Simulation summary

Within PBEsol, ScTaFe₂ (space group Fm-3m) (lattice parameters set to TiTaFe₂ values) (remark: doubtful) is found to have a density of states within about 0.2 eV of the Fermi energy of 0.283 states/eV per atom. InBNSb (space group P3m1) was studied in PBEsol, where its volume equals 17 Å3/atom. Within PET-OMAD-S (machine-learned potential), LiCuBr₂ (space group Pmn2₁) is found to have an E_f of -1.0 eV per atom. SrCd (space group R-3m) was studied in PBEsol, where its density of states within about 0.2 eV of the Fermi energy equals 0.777 states/eV per atom. Within PBE+U+SOC, LiCuIBr (space group P3m1) is found to have a wavenumber of the lowest-lying optical phonon at the Brillouin zone centre (negative if imaginary) of 40.29 cm^-1. MnP-type PtSi (under +4.5% shear between [001] and [100]) was studied in PBE, where its density of states within about 0.2 eV of the Fermi energy equals 0.237 states/eV per atom, its strain energy per atom equals 8.724 meV per atom and its shear stress equals 4.049 GPa. NbFeP (space group F-43m) was studied in BLYP, where its incompressibility equals 183 GPa. ZrSi3O8 (space group Fmm2) (+3% biaxial strain in the (100) plane) was studied in r2SCAN, where its volume equals 21 Å3/atom. Within rev-vdW-DF2, orthorhombic PdS₂ (remark: doubtful: it relaxed to a cell whose proportions differ from the given one's by over 8%) is found to have a volume of 18 Å3/atom. Experiment gives PdS2 (Pbca) a volume of 18.99 Å³/atom (diffraction). Within PBEsol, ordered MnSe₀.₅Te₀.₅ (space group P-6m2) (remark: without LO-TO splitting) is found to have a maximum zone-center phonon frequency (no LO-TO splitting) of 183 cm^-1. SrFeO₂ (space group P4/mmm) was studied in PBEsol, where its total magnetic moment per atom equals 1.0 μB per atom. Within MACE-MPA-0 (machine-learned potential), Cs₆OCl₄ (space group R-3c) (uniaxially strained by +1% along [0001]) is found to have a strain energy per atom of 0.266 meV per atom and a σ_uniaxial (tensile > 0) of 0.209 GPa. MgCrFeO₄ (space group C2/c) was studied in PBE+U, where its cell length a equals 8.485 angstrom, its cell length b equals 8.507 angstrom, its lattice parameter c equals 6.000 angstrom and its conventional unit-cell parameter β equals 134.8 °. Within LDA+U, Pb2SnTiO6 (space group Imm2) (remark: doubtful) is found to have a conduction-band effective mass of 0.34 m₀. Within PBE+U, tetragonal CaTiO₃ (uniaxially strained by +2.25% along [100]) is found to have a computed smallest direct gap of 2.803 eV. Experiment gives unstrained CaTiO3 (orthorhombic perovskite, Pnma) a smallest direct gap of 3.5 eV (Gamma-Gamma, approximate). Within PET-OMat-S (machine-learned potential), LaMn₄In₈ (space group I4/mmm) is found to have an elastic stiffness c44 of 46.53 GPa, a Poisson's ratio (Hill) of 0.372, an aggregate compressional wave velocity V_P of 5.176 km/s, a polycrystalline transverse sound velocity of 2.335 km/s and an elastic Debye temperature θ_D of 292.3 K.